Calculated properties

Q: What does GGA-PBE give for a (100) film of TaAs (about 9 Å thick, with Ge for the outermost As)?
A: The DOS within ~0.2 eV of E_F is 0.649 states/eV per atom.

Q: What does GGA-PBEsol give for the (10-10) surface of Al2NP (R-3m) (5.4 Å film)?
A: The DOS within ~0.2 eV of E_F is 0.244 states/eV per atom.

Q: What does GGA-PBEsol give for a neutral Zn vacancy in InScZnO4 (R3m) (28-atom cell, from the pure elements)?
A: The defect formation energy is 5.86 eV.

Q: What does HSE06@PBE give for ordered Hf₀.₅Zr₀.₅O₂ (Cmmm)?
A: The theoretical E_g^dir is 5.668 eV.

Q: What does SevenNet-0 (machine-learned potential) give for ordered YAlGe₀.₅Si₀.₅ (Amm2) (remark: without LO-TO splitting)?
A: The top zone-centre optical mode is 277 cm-1.

Q: What does optB88-vdW give for a neutral Ge-on-Sn antisite (Ge(Sn)) (site 2 of 2) in ordered Sn₀.₂₅Ge₀.₇₅ (P3m1) (32 atoms per supercell)?
A: The theoretical electronic gap between occupied and empty levels is 0.000 eV.

Task: estimate the GGA-PBEsol result for TiSnSiO6 (P1) (remark: doubtful).
Answer: hole conductivity effective mass (directional harmonic mean) 3.769 m_0

Q: What does r²SCAN give for the (100) facet of CoP₂ (cobalt diphosphide) (P2₁/c) (10.1 Å thick film)?
A: The ionization potential (IP) is 5.33 eV.

Task: estimate the GGA-PBE result for the (11-20) surface of InAlAsSb (P3m1) (6.4 Å film).
Answer: ionization potential (IP) 4.81 eV

Task: estimate the GGA-PBEsol result for the (101̄0) facet of Ce₂ZrO₆ (P3̄m1) (13.2 Å thick film).
Answer: theoretical band gap 1.87 eV

Q: What does DFT-LDA give for a 2D sheet of CrI₂ (chromium(II) iodide) (Cmc2₁) (thickness of 2 layers) (remark: doubtful)?
A: The E_vac − E_F is 4.23 eV.

Task: estimate the GGA-PBE result for the (11-20) surface of CrN (P-6m2) (4.0 Å film) (remark: doubtful).
Answer: DOS within ~0.2 eV of E_F 0.920 states/eV per atom

Q: What does PBE+D3(BJ) give for a sheet of 4H-PbI2 (P63mc) (1 layer)?
A: The ionization potential (IP) is 6.33 eV.

Q: What does PBE0@PBE give for sphalerite (zinc sulfide)?
A: The theoretical band gap is 4.15 eV.
As measured, it has a band gap of 3.6 eV (sphalerite).

Q: What does DFT-LDA give for Ta on the Hf site (Ta(Hf)) (next to 4 Al, 6 Hf and 2 Zr) in Hf₂ZrAl (Pmm2) (1 out of 16)?
A: The substitution energy is 0.37 eV.

Task: estimate the GGA-PBEsol result for Pb4Se3S (Pm-3m).
Answer: G_VRH 29.57 GPa, modulus of elasticity (Hill average) 74.63 GPa, formation energy referenced to the Fm3̄m phases of PbSe and PbS 9.448 meV atom⁻¹, Poisson's ratio (Voigt–Reuss–Hill average) 0.262, polycrystalline P-wave velocity 3.418 km s⁻¹ and speed of sound (shear waves, polycrystal) 1.941 km s⁻¹

Task: estimate the PBE+D3(BJ) result for a 2D sheet of Nb₂O₅ (niobium pentoxide) (P2₁/m) (thickness of 2 layers).
Answer: theoretical E_g^dir 2.847 eV
In the lab, bulk Nb2O5 (orthorhombic T-phase, Pbam) shows a band gap of 3.42 eV (powder, UV-vis spectroscopy).

Q: What does r2SCAN+D3(BJ) give for Sc₂SbAsSe₄Te₂ (Pm)?
A: The volume per atom is 26.1 Å³/atom.

Task: estimate the HSE06@PBE result for the (100) facet of ordered Mg₀.₄Cd₀.₄Hg₀.₂Te₀.₂Se₀.₈ (C2) (9.7 Å thick film).
Answer: theoretical E_g^dir 2.031 eV

Q: What does MACE-MPA-0 (machine-learned potential) give for CoMg₃ZnO₅ (Imm2)?
A: The G_VRH is 78.93 GPa, the modulus of elasticity (Hill average) is 201.6 GPa, the maximum phonon frequency at Γ (simulation cell) is 492.7 cm-1 and the formation energy referenced to the Immm phases of CoZn₄O₅ and CoMg₄O₅ is -3.872 meV atom⁻¹.

Q: What does PBEsol+D3(BJ) give for the (110) facet of Al (aluminum) (17.0 Å thick film)?
A: The E_vac − E_F is 4.06 eV.
In experiments on it, the work function is 4.28 eV (fcc, (110) face).

Task: estimate the GGA-PBE result for the (111) facet of CaF2-type nickel disilicide (12.5 Å thick film) (remark: doubtful: it includes the strain energy of another functional's geometry).
Answer: surface energy γ 1.08 J m-2

Q: What does PET-OMat-S (machine-learned potential) give for Cu substituting for Mg in MgZn3O4 (P3m1) (1 in 4)?
A: The substitution energy is 4.89 eV.

Task: estimate the GGA-PBEsol result for a film, in (110) orientation, of Au₅Ag (roughly 8 Å in thickness, a {210} face of the cubic parent, outermost gold substituted with nickel) (remark: doubtful).
Answer: DOS within ~0.2 eV of E_F 0.905 states/eV per atom and spin polarization near the Fermi level -57.98 %